According to HSE06, TaNbO5 (Pmc2_1) has a theoretical smallest valence-to-conduction band separation at the same k-point of 3.39 eV.
At the HSE06 level, K4Ag6BaF24 (P1) shows a theoretical smallest valence-to-conduction band separation at the same k-point of 1.44 eV and a bandgap calculated with spin–orbit coupling (SOC) of 1.37 eV.
At the HSE06 level, BiGaO3 (Cm) shows a theoretical smallest valence-to-conduction band separation at the same k-point of 3.92 eV.
According to r2SCAN+U, ZnCoMn2O4 (I-42m) has a theoretical smallest valence-to-conduction band separation at the same k-point of 1.00 eV.
According to HSE06, α-SnS (Pnma) has a theoretical smallest valence-to-conduction band separation at the same k-point of 1.48 eV and a bandgap calculated with spin–orbit coupling (SOC) of 1.16 eV. Measurements on it find a smallest direct gap of 1.3 eV (alpha-SnS, orthorhombic Pnma, single crystal, 300 K, spectroscopic ellipsometry) and a band gap of 1.05 eV (alpha-SnS, orthorhombic Pnma).
At the r2SCAN+U level, ErNi2ScO5 (Pmc2_1) (remark: 4f levels left out) shows a theoretical smallest valence-to-conduction band separation at the same k-point of 2.45 eV.
According to r2SCAN, Sr2ZnO2(SeO4) (Pca2_1) has a theoretical smallest valence-to-conduction band separation at the same k-point of 2.56 eV.